Simulation summary

Formula  Space group  Case  Theory  Remark  Result  observed
TaCoRh2  P4/mmm  -  HSE06  -  bulk modulus 287 GPa  -
CdZn2Te3  P31m  -  OFR2  doubtful: it includes the strain energy of another functional's geometry  formation energy -0.5 eV/atom  -
Pb2AlNbO6  P4/mmm  -  r2SCAN+rVV10  doubtful  mean electron effective mass 0.42 m_e  -
monoclinic MoSSe  Cm, no. 8  +0.75% biaxial strain in the (100) plane  HISS+SOC  -  computed band gap 1.3 eV  MoSSe (P3m1): optical gap = 1.78 eV (film, 1 layer, 0 K, photoluminescence of the neutral exciton)